- SiSn (P3m1): PBE volume 27.8 Å³ per atom
- ordered In0.5Ga0.5As0.5Sb0.5 (P4mm, tetragonal): PET-OMAD-S (machine-learned potential) volume 25.1 Å³ per atom
- VZrCSi (P4/mmm): PBEsol volume 13.7 Å³ per atom
- β-MoB2 (R-3m), +1.5% biaxial strain in the (0001) plane: r2SCAN volume 9.3 Å³ per atom; vs experimental value: unstrained MoB2 (P6/mmm): volume = 8.14 Å³/atom (diffraction)
- hexagonal tantalum diboride: PBE volume 9.2 Å³ per atom; vs experimental value: volume = 8.81 Å³/atom (diffraction)
- cubic perovskite CsF3Hg (Pm-3m, cubic): PBEsol volume 19.2 Å³ per atom; vs experimental value: volume = 19.09 Å³/atom (diffraction)
- wurtzite BAs (P63mc): WC volume 13.8 Å³ per atom; vs experimental value: BAs (F-43m): volume = 13.63 Å³/atom (diffraction)
- VWSi (F-43m): PBE+rVV10L volume 17.0 Å³ per atom
- Si2GeC (P-4m2): PET-OMAD-S (machine-learned potential) volume 15.0 Å³ per atom
- zinc(II) oxide: PBE volume 12.3 Å³ per atom; vs experimental value: volume = 11.90 Å³/atom (298 K, diffraction)
- MoNbTa (I4mm, tetragonal): r2SCAN volume 17.1 Å³ per atom
- P2Ru2Y (I4/mmm, tetragonal): r2SCAN volume 15.6 Å³ per atom
- AlCMoW (P3m1, trigonal): MACE-MPA-0 (machine-learned potential) volume 13.1 Å³ per atom
- hcp Sc (P63/mmc): PBEsol volume 23.6 Å³ per atom; vs experimental value: volume = 24.97 Å³/atom (diffraction)
- CNNbTi (P4/mmm, tetragonal): PBE volume 10.5 Å³ per atom
- aluminum nitride, under an applied pressure of 3 GPa: PBE volume 10.5 Å³ per atom; vs experimental value: AlN (P63mc) at ambient pressure: volume = 10.43 Å³/atom (diffraction)